First-principles data

Crystal & Symmetry & Case & Method & Remark & Result & lab value \\
\hline
YMn2Si2 & I4/mmm & - & LAK & - & net moment 0.88 μB/atom & - \\
monoclinic HfPdTe4 & P2/m & - & GGA-PBEsol & - & density of states within about 0.2 eV of the Fermi level 0.531 states/eV per atom & - \\
Zr3Cu4Ge2 & P-62m & +1% uniaxial strain along [1-100] & GGA-PBE & - & density of states within about 0.2 eV of the Fermi level 0.376 states/eV per atom & - \\
Heusler Co2FeSi & - & - & GGA-PBEsol & - & net moment 1.36 μB/atom & saturation moment per atom = 1.492 μB (L2_1 Heusler, 5 K, SQUID magnetometry) \\
CoNi2Al6 & P-3m1 & - & SevenNet-0 (machine-learned potential) & - & energy of formation -0.49 eV/atom & - \\
Ge2SSe & - & 2D sheet & CHGNet 0.3.0 (machine-learned potential) & doubtful: it relaxed to a cell whose proportions differ from the given one's by over 8%; without LO-TO splitting & top optical phonon 235 cm-1 & - \\
hexagonal ZnS & P63mc & started as P63mc (form 1) & HSE06@PBE & - & calculated band gap 3.43 eV & ZnS (sphalerite, F-43m): band gap = 3.6 eV (at Γ) \\
WMoCo6 & P-6m2 & - & MS2 & - & net moment 0.50 μB/atom & - \\
HfWO5 & Pmm2 & +1% biaxial strain in the (001) plane & r²SCAN & - & lattice constant a 3.885 Å; lattice constant b 13.34 Å; lattice constant c 3.871 Å; density 7.320 g/cm³; mean distance to the nearest neighbour 1.893 Å; shortest distance from O to its first shell of neighbours 1.773 Å & - \\
trigonal GaBP2 & P3m1 & +2% uniaxial strain along [0001] & vdW-DF-C09 & - & volume 16.2 Å³/atom & - \\
trigonal SiC & P3m1 & - & GGA-PBE & - & lattice constant a 3.094 Å; lattice constant c 12.66 Å; density 3.171 g/cm³; mean distance to the nearest neighbour 1.895 Å; shortest distance from Si to another atom 1.894 Å & SiC (phase not stated): density = 3.16 g/cm³ (ceramic, 293 K, sintered) \\
Ta3SnS6 & P63/mcm & -2.4% biaxial strain in the (11-20) plane & GGA-PBEsol & - & lattice constant a 5.640 Å; lattice constant c 14.15 Å; density 7.152 g/cm³; mean distance to the nearest neighbour 2.473 Å; shortest distance from Ta to its first shell of neighbours 2.437 Å; longest distance from Ta to its first shell of neighbours 2.488 Å & - \\
hexagonal AlBNAs & P-6m2 & -0.5% biaxial strain in the (0001) plane & PBE+D3(BJ) & - & energy relative to the unstrained cell 1.335 meV/atom; mean in-plane stress, positive in tension -2.789 GPa & - \\
beta-MgCl2 & P-3m1 & +1.5% biaxial strain in the (0001) plane, other dimensions held & r²SCAN & - & calculated smallest direct gap 6.200 eV & unstrained MgCl2 (R-3m): band gap = 9.2 eV \\
orthorhombic Ge3Si3N8 & Imm2 & -1.5% biaxial strain in the (001) plane & LDA & - & calculated smallest direct gap 2.184 eV & - \\
hexagonal Eu2AgCuP2 & P-6m2 & - & MACE-MPA-0 (machine-learned potential) & - & elastic constant C44 31.53 GPa; Poisson's ratio (Hill average) 0.281; longitudinal speed of sound in a polycrystal 3.988 km/s; transverse speed of sound in a polycrystal 2.202 km/s; elastic Debye temperature 264.2 K & - \\
rhombohedral CsRbClI & R3m & - & GGA-PBE & - & shear modulus (Hill average) 5.49 GPa; Young's modulus (Hill average) 14.01 GPa; elastic constant C11 16.83 GPa; elastic constant C12 6.21 GPa; elastic constant C13 7.98 GPa & - \\
V2CN & R-3m & - & GGA-PBEsol & - & density of states within about 0.2 eV of the Fermi level 0.563 states/eV per atom; mean Fermi velocity 3.794 10⁵ m/s & - \\
Ta2V3CN4 & Amm2 & - & revPBE & - & density of states within about 0.2 eV of the Fermi level 0.405 states/eV per atom & - \\
cubic Ta & Im-3m & -2% biaxial strain in the (001) plane & GGA-PBEsol & - & calculated band gap 0.00 eV & unstrained Ta (Im-3m): band gap = 0 eV (a metal, no gap) \\
cubic NaO3F & P213 & - & GGA-PBEsol & - & hole mass (harmonic mean over directions) 5.141 m_e; shear modulus (Hill average) 10.42 GPa; Young's modulus (Hill average) 27.82 GPa; elastic constant C11 36.64 GPa; elastic constant C12 23.77 GPa & - \\
orthorhombic NiCuZn2 & Pmmm & +1.2% biaxial strain in the (010) plane & vdW-DF-cx & - & calculated band gap 0.00 eV & - \\
hexagonal NbSnS2Se2 & P-6m2 & at 6 GPa & optB88-vdW & - & calculated band gap 0.00 eV & - \\
tetragonal BaSnHf2O6 & P4/mmm & - & HSE06@PBE & - & calculated band gap 4.30 eV & - \\